Calculated properties

LiErTe2 [I41/amd, No. 141] / r2SCAN+rVV10 (remark: 4f levels left out) / computed electronic band gap 1.2 eV
antifluorite K2PtBr6 / r2SCAN+rVV10 / mean atomic volume 30 Å3/atom [experimental value: volume = 30.80 Å³/atom (diffraction)]